Crystal	Symmetry	System	Theory	Remark	Result	experiment
Ag2NiO2	R-3m	-	DFT-HSE06	doubtful: it relaxed to a cell whose proportions differ from the given one's by over 8%	computed electronic band gap 0.00 eV	Ag2NiO2 (C2/m): band gap 0 eV (a metal, no gap)
ZnMnP	P4/nmm	-	MACE-MPA-0 (machine-learned potential)	-	isotropic shear modulus μ (Hill approximation) 48.43 GPa; Young's modulus E in the Hill approximation 129.8 GPa; elastic constant C11 191.9 GPa; elastic constant C12 89.35 GPa; elastic constant C13 101.9 GPa; elastic constant C33 262.3 GPa	-
orthorhombic ordered BaSe0.25Te0.75	Cmmm	(001) biaxial strain, ε = +1.6%	DFT-PBEsol	-	ε(0) 14.2	-
monoclinic K2PbSeTe	P2_1/m	-	DFT-PBEsol	-	Debye temperature Θ_D from the average sound velocity 117.5 K	-
rhombohedral YRhH6	R-3m	-	DFT-PBEsol	-	average volume per atom 7.9 Å³ per atom	-
tetragonal Ba4H4AtCl3	I4mm	-	DFT-r2SCAN	-	ε(0) 10.9	-
tetragonal Fe5Al4Si	P4/mmm	under biaxial strain of +3% in the (110) plane, other dimensions fixed	DFT-HSE06	doubtful: the cell isn't fully relaxed	net magnetic moment μ 0.80 Bohr magnetons per atom	-
orthorhombic NiAl3	Pmmm	-	MS2	-	mean density of states in a window of roughly ±0.2 eV centred on E_F 0.411 states/eV per atom	-
rhombohedral CdLaLuSiO6	R3	-	SevenNet-0 (machine-learned potential)	-	frequency of the lowest Γ-point optical mode (negative values denote imaginary frequencies) 99.54 cm^-1	-
CdI2-type SnSe2	-	uniaxial strain ∥ [11-20]: +1.5%	revM11	-	computed direct gap E_g,dir 5.859 eV	unstrained SnSe2 (CdI2 type, P-3m1): smallest direct gap 1.97 eV (single crystal, 77 K, allowed direct transitions, optical absorption edge)
trigonal WNbAl10	P312	-	DFT-r2SCAN	-	e-ph resistivity at 300 K (I ∥ ab) 16.76 uOhm cm; c-axis resistivity due to electron-phonon scattering at 300 K 30.28 uOhm cm; electron-phonon coupling strength λ 0.205; conduction-electron mean free path at 300 K 15.69 nm	-
orthorhombic YNi4Si	Cmmm	-	DFT-PBEsol	-	ΔH_f -0.64 eV atom⁻¹	-
NaAg2TiF7	Cm	-	DFT-r2SCAN	doubtful	harmonic mean of the directional hole effective masses 4.520 m0	-
tetragonal TiNiIrSn	I-4m2	in the TiIrRhSn lattice	DFT-HSE06	-	net magnetic moment μ 0.25 Bohr magnetons per atom	-
lithium niobite (LiNbO2)	-	-	SOGGA	-	ε(0) 14.2	-
In3GaAsPSb2	Cm	-1% biaxial strain in the (001) plane	DFT-PBEsol	-	strain energy per atom 1.623 meV atom⁻¹; average in-plane normal stress (+ tensile, − compressive) -0.904 GPa	-